DFT results

Q: What does GGA-PBE give for Zn6SSe4Te (space group P3m1, #156)?
A: The volume per atom is 24 A^3/atom.

Task: estimate the CHGNet 0.3.0 (machine-learned potential) result for MgAg2In (space group Fm-3m, #225) (on the lattice of LiAg2In) (remark: without LO-TO splitting).
Answer: maximum zone-center phonon frequency (no LO-TO splitting) 196 1/cm

Q: What does GGA-PBE give for AgLiTa2O6 (space group Cmmm)?
A: The CBM effective mass is 0.43 m_e.

Q: What does r²SCAN+rVV10 give for In6P5As (space group P3m1, #156)?
A: The directionally averaged hole effective mass (harmonic mean) is 0.164 m_e.

Task: estimate the GGA-PBEsol result for TiSiO4 (space group Pmc21, #26) (remark: without LO-TO splitting).
Answer: maximum zone-center phonon frequency (no LO-TO splitting) 1139 1/cm

Q: What does mBJ give for moissanite-6H (SiC) (-1.6% biaxial strain in the (0001) plane)?
A: The CBM effective mass is 0.63 m_e.
Experimentally, unstrained SiC (6H, P63mc) has an electron mass of 0.69 m_e.

Q: What does GGA-PBE give for CuPt-ordered InAlP2 (space group R3m, #160) (-3% biaxial strain in the (0001) plane)?
A: The cell parameter a is 3.928 Å, the c-axis length is 20.22 Å, the mass density is 3.756 g cm⁻³, the average nearest-neighbor distance ⟨dNN⟩ is 2.404 Å, the shortest P–X distance (X in the first shell) is 2.364 Å and the longest P bond length in the first coordination shell is 2.570 Å.

Task: estimate the r²SCAN result for NaBiHf2O6 (space group Fm-3m).
Answer: mass density 8.424 g cm⁻³, average nearest-neighbor distance ⟨dNN⟩ 2.205 Å, cell parameter a 8.143 Å and average distance from the Hf site to its 6 nearest neighbors 2.036 Å

Task: estimate the SevenNet-0+D3(BJ) (machine-learned potential) result for KO4Cl (space group F-43m, #216) (at 4.5 GPa).
Answer: volume per atom 15 A^3/atom
Measurements on KO4Cl (F-43m) at ambient pressure find a volume of 17.37 Å³/atom (diffraction).

Task: estimate the r²SCAN result for Cs4CdNi3F12 (space group R-3m, #166) (remark: doubtful).
Answer: CBM effective mass 7.09 m_e

Task: estimate the MACE-MPA-0 (machine-learned potential) result for BiRuO3 (space group R3m, #160).
Answer: lowest optical phonon frequency at Γ (imaginary shown as negative) 80.33 1/cm

Task: estimate the GGA-PBE result for Pt3In3BC (space group Amm2, #38).
Answer: formation energy 0.3 eV per atom

Task: estimate the GGA-PBE result for CoO (space group Cmc21, #36).
Answer: volume per atom 11 A^3/atom
When CoO (Fm-3m) is measured, the volume is 9.68 Å³/atom (diffraction).

Q: What does r²SCAN give for Ga2PAs (space group P3m1, #156) (at 3 GPa)?
A: The calculated direct band gap is 1.406 eV.
In the lab, GaP0.5As0.5 (alloy, F-43m) shows a smallest direct gap of 2.04 eV (polycrystal, 1e+17 carriers per cm³, 300 K, electroreflectance).

Task: estimate the MACE-MPA-0 (machine-learned potential) result for SrTiO2 (space group R3m, #160).
Answer: formation energy -2.4 eV per atom

Q: What does HSE give for Sr2RuSnO6 (space group I4/m)?
A: The magnetization M is 0.2 μB per atom.

Task: estimate the GGA-PBEsol result for NaMnO2 (space group P2/c, #13) (-1.6% biaxial strain in the (010) plane).
Answer: magnetization M 0.0 μB per atom

Task: estimate the LDA result for Sr2VPtO6 (space group P4/mmm, #123).
Answer: magnetization M 0.0 μB per atom

Q: What does LDA give for InSb (space group F-43m, #216) (on the lattice of GaSb)?
A: The calculated Eg is 0.8 eV.
In experiments on unstrained InSb (ZnS type, F-43m), the band gap is 0.17 eV (298 K).

Q: What does LDA give for BiSbSTe2 (space group R3m, #160)?
A: The volume per atom is 29 A^3/atom.

Q: What does LDA give for In5GaP6 (space group Pm) (-1.5% uniaxial strain along [010])?
A: The calculated Eg is 0.6 eV.

Q: What does rigid-ion Morse (force field) give for MgCo2O3 (space group P3m1, #156)?
A: The incompressibility is 119 GPa.

Task: estimate the GGA-PBEsol result for Cu2SeTe (space group P-6m2, #187).
Answer: electronic density of states near the Fermi level (within about 0.2 eV) 0.511 states/eV per atom and average Fermi velocity 6.954 10⁵ m/s

Task: estimate the r²SCAN+D3(BJ) result for demicheleite-(Cl) (BiSCl) (at 6 GPa).
Answer: CBM effective mass 0.98 m_e

Task: estimate the GW (G0W0@PBE) result for Al2Se2ClBr (space group Pmm2, #25).
Answer: calculated direct band gap 2.626 eV

Task: estimate the LDA result for TaNbO5 (space group Pmm2, #25).
Answer: calculated Eg 1.9 eV

Task: estimate the MACE-MPA-0 (machine-learned potential) result for NiAg (space group Cmmm, #65).
Answer: formation energy 0.3 eV per atom

Q: What does PBE+D3 give for Sb (space group Pm-3m)?
A: The volume per atom is 30 A^3/atom.
As measured, it has a volume of 31.55 Å³/atom (diffraction).

Q: What does GGA-PBE give for ScAlO3 (space group R3c, #161)?
A: The formation energy is -3.2 eV per atom.

Q: What does GGA-PBEsol give for GeSi5C6 (space group P3m1, #156) (-1.5% uniaxial strain along [11-20])?
A: The calculated direct band gap is 2.933 eV.

Q: What does r²SCAN give for HfZrS2Se2 (space group C2, #5) (C2 order with 67% unlike pairs)?
A: The cell parameter a is 8.462 Å, the cell length b is 10.82 Å, the c-axis length is 5.941 Å, the mass density is 4.213 g cm⁻³ and the average nearest-neighbor distance ⟨dNN⟩ is 2.431 Å.

Task: estimate the PET-OMat-S (machine-learned potential) result for MnFeNi (space group P3m1, #156).
Answer: lowest optical phonon frequency at Γ (imaginary shown as negative) 122.4 1/cm